Calculated properties

PBEsol gives Sr$_2$TaNbF$_{14}$ (strontium tantalum niobium fluoride) (Pm, No. 6) (remark: without LO-TO splitting) a highest-frequency Γ mode without LO–TO splitting of 647 cm-1.

HISS gives Ti$_3$VW$_2$Rh$_3$Ga$_3$ (Imm2, No. 44) (remark: not the ground state) an average DOS within approximately ±0.4 eV of the Fermi level of 0.214 states/eV per atom, a spin polarisation near the Fermi level of -67.12 %, a maximum local spin moment of 2.800 Bohr magnetons and a formation energy referenced to the F$\bar{4}$3m phases of TiVRhGa and TiWRhGa of -79.74 meV atom⁻¹.

r2SCAN predicts that Ag$_2$GeO$_3$ (Cc, No. 9) has a m$_e$* of 0.43 m_0.

MS1 gives Sn3Pb3Si2 (P3m1) (+0.5% biaxial strain in the (0001) plane) an average DOS within approximately ±0.2 eV of the Fermi level of 0.188 states/eV per atom, an E$_{strain}$ of 0.254 meV atom⁻¹ and an avg. in-plane stress (+ = tension) of 0.298 GPa.

r2SCAN+rVV10 gives TlTeH (P-1) (+0.8% biaxial strain in the (100) plane) an atomic volume of 30.0 Å³/atom.

r2SCAN+rVV10 predicts that TiW$_5$Al$_2$C$_4$ (titanium tungsten aluminum carbide) (P3m1, No. 156) has a calculated bandgap energy of 0.00 eV.

r2SCAN gives CaMgAsO$_4$F (C2/c, No. 15) (pressure: 4 GPa) an atomic volume of 11.7 Å³/atom. As measured, CaMgAsO4F (C2/c) at ambient pressure has a volume of 12.11 Å³/atom (diffraction).

r2SCAN gives ZrSc7Bi4 (I-42m) an average DOS within approximately ±0.4 eV of the Fermi level of 0.823 states/eV per atom.

PBEsol predicts that Li$_2$CdSnTeSe$_3$ (Cm, No. 8) (remark: doubtful) has an average electronic part of the relative permittivity of 7.098 and a long-wavelength index of refraction (isotropic average) of 2.664.

r2SCAN+D3(BJ) predicts that Ag$_6$TaNbS$_8$ (silver tantalum niobium sulfide) (P$\bar{4}$m2, No. 115) has a m$_e$* of 1.47 m_0.

LAK predicts that Ba$_3$Sb$_2$ (barium antimonide) (P$\bar{3}$m1, No. 164) has a m$_e$* of 0.42 m_0.

r2SCAN predicts that SnSiGe$_5$C (Cm, No. 8) has a calculated density of 5.271 g cm⁻³, a mean nearest-neighbor separation of 2.249 Å, a unit-cell edge length a of 12.71 Å, a b of 3.858 Å, a cell length c of 6.804 Å and an interaxial angle β in the conventional cell of 99.74 degrees.